Calculated properties

PbBrI (R-3m), +2% biaxial strain in the (0001) plane | PET-OMAD-S+D3(BJ) (machine-learned potential) | volume per atom 36 A^3/atom
Ti3TaZn2 (P-3m1) | HSE06 | volume per atom 16 A^3/atom
hexagonal KLiS (P63/mmc, no. 194) | r²SCAN | volume per atom 23 A^3/atom
rhombohedral Hf3Si3N8 (R-3m, no. 166) | PBEsol | volume per atom 11 A^3/atom
D019 Fe3Sn (P63/mmc) | HISS | volume per atom 15 A^3/atom [experimental value: volume 13.98 Å³/atom (diffraction)]
orthorhombic BaLaAgS3 (Cmcm, no. 63) | MACE-MPA-0 (machine-learned potential) | volume per atom 27 A^3/atom
orthorhombic NaScH4 (Cmcm, no. 63) | r²SCAN | volume per atom 12 A^3/atom
FrRbAg2Te2 (P-3m1) | PET-MAD-S 1.6+D3(BJ) (machine-learned potential) | volume per atom 36 A^3/atom